Formula & Symmetry & System & Functional & Remark & Result & experimental value \\
\hline
Cs2Bi4S7 & C2/m & - & r2SCAN+rVV10 & - & calculated minimum vertical gap between the valence and conduction bands 1.40 eV & - \\
sulvanite Cu3VS4 & - & - & HSE06 hybrid DFT & - & calculated Eg 2.04 eV & optical gap = 1.3 eV (at an unstated temperature, by infrared absorption) \\
cubic Laves phase lanthanum dialuminide & - & - & r2SCAN meta-GGA & - & average volume per atom 22.4 Å³/atom & - \\
perovskite RbMnF3 & Pm-3m & bands: r2scan, kelvin: 600 & r2SCAN+DMFT on the frontier bands at 600 K, paramagnetic & - & band gap in the paramagnetic state (frontier-band DMFT) 7.9 eV; single-axis long-lived local moment of the paramagnetic phase with the frontier bands treated in DMFT 5 μB; single-axis instantaneous local moment (frontier-band DMFT) 5 μB & - \\
CuCo3Ru4O12 & Im-3, No. 204 & - & r2SCAN meta-GGA & - & maximum magnetic moment on an individual atom 1.79 μB; volume magnetization μ0M 0.00 T; absolute spin polarisation at the Fermi level 93 %; energy advantage of parallel spin alignment over the best alternative arrangement -76 meV per magnetic atom & - \\
inverse spinel nickel ferrite & Imma, No. 74 & element: Fe & PBEsol+U+V (U and V by linear response) & - & largest atomic magnetic moment from PBEsol+U+V 3.90 μB & - \\
EuRhC2 & Amm2, No. 38 & - & r2SCAN meta-GGA & - & ΔHf -0.26 eV atom⁻¹ & - \\
Tl2ZnSe2 & C2/m, No. 12 & no spin & r2SCAN+rVV10 & - & D_calc 7.49 g/cm^3; cohesive energy Ec 2.90 eV atom⁻¹ & - \\
SrBiFe2O6 & R-3, No. 148 & - & r2SCAN meta-GGA & - & D_calc 7.20 g/cm^3; energy above the convex hull of competing phases 30 meV/atom; cohesive energy Ec 4.90 eV atom⁻¹ & - \\
NaMnF3 & P1 & - & HSE06 hybrid DFT & - & calculated minimum vertical gap between the valence and conduction bands 4.34 eV; D_calc 3.33 g/cm^3 & NaMnF3 (Pnma): density = 3.48 g/cm³ \\
U2O3Cl4 & C2/m, No. 12 & - & r2SCAN+rVV10 & - & calculated Eg 0.92 eV & - \\
LiCoSbO4 & Imma, No. 74 & - & r2SCAN+U & - & calculated minimum vertical gap between the valence and conduction bands 1.80 eV & - \\
Ca2Pt3O8 & R-3m, No. 166 & - & DFT (PBE) & - & ΔHf -1.19 eV atom⁻¹ & - \\
SmTmO3 & Pnma, No. 62 & - & DFT (PBE) & 4f levels left out & calculated Eg 4.63 eV & - \\
CsCoF4 & P4/mmm, No. 123 & - & DFT (PBE) & - & ΔHf -2.18 eV atom⁻¹ & - \\
NaSi2BO6 & P-4 & - & r2SCAN meta-GGA & - & D_calc 2.56 g/cm^3; cohesive energy Ec 6.12 eV atom⁻¹ & - \\
RbSn2Cl5 & I4/mcm, No. 140 & - & r2SCAN meta-GGA & - & calculated minimum vertical gap between the valence and conduction bands 3.39 eV & - \\
BiScSe3 & C2/m, No. 12 & - & r2SCAN+rVV10 & - & compression modulus 24 GPa & - \\
MnZrNb2O8 & P2, No. 3 & - & r2SCAN+U & - & maximum magnetic moment on an individual atom 4.19 μB; volume magnetization μ0M 0.00 T; energy advantage of parallel spin alignment over the best alternative arrangement -3 meV per magnetic atom & - \\
rock-salt scandium nitride & - & - & derived from r2SCAN and from the RPA on formation and cohesion (on PBEsol's orbitals) & - & random-phase approximation energy of formation relative to the DFT value 0.12 eV atom⁻¹ & - \\
IrSbP & Pc, No. 7 & - & HSE06 hybrid DFT & - & calculated minimum vertical gap between the valence and conduction bands 1.49 eV & - \\
LuHf2TaO8 & I-42m & - & r2SCAN meta-GGA & - & D_calc 10.18 g/cm^3; energy above the convex hull of competing phases 51 meV/atom; cohesive energy Ec 7.59 eV atom⁻¹ & - \\
KCaB3O3F6 & P-6c2, No. 188 & - & r2SCAN0 & - & calculated Eg 9.06 eV & - \\
Cs3Zn4Sb5O18 & P321, No. 150 & compare: mixture & DFT (PBEsol) & - & V_PBEsol 17.52 Å³/atom; PBEsol formation enthalpy ΔHf at 0 K -1.542 eV atom⁻¹ & - \\